PBE run on Ru3PtNi3Ge4 (P3m1, no. 156), -1.5% biaxial strain in the (0001) plane finished: calculated E_gap = 0.0 eV
PBE run on BaMnGe (P4/nmm, no. 129), -2.4% biaxial strain in the (001) plane, other dimensions held finished: calculated E_gap = 0.0 eV
HSE06 run on Si2ZrO6 (Immm, no. 71) finished: calculated E_gap = 3.6 eV
PBE run on Ag3Bi2SbSe6 (P-3m1, no. 164), +3.6% shear strain between [1-100] and [0001] finished: calculated E_gap = 0.0 eV
revTPSS run on MnFe3Ni4 (I4/mmm, no. 139) finished: calculated E_gap = 0.0 eV
vdW-DF-C09 run on SnGeN2 (Ima2, no. 46) finished: calculated E_gap = 0.6 eV
LDA run on fluorite-type SnO2 (remark: doubtful: the gap is so narrow that the bands may be crossed or inverted) finished: calculated E_gap = 0.1 eV; vs measured: SnO2 (P42/mnm): band gap = 3.59 eV
LDA run on CuAlTe2 (P3m1, no. 156), +1% biaxial strain in the (0001) plane finished: calculated E_gap = 0.0 eV; vs measured: unstrained CuAlTe2 (chalcopyrite, I-42d): band gap = 2.06 eV (300 K)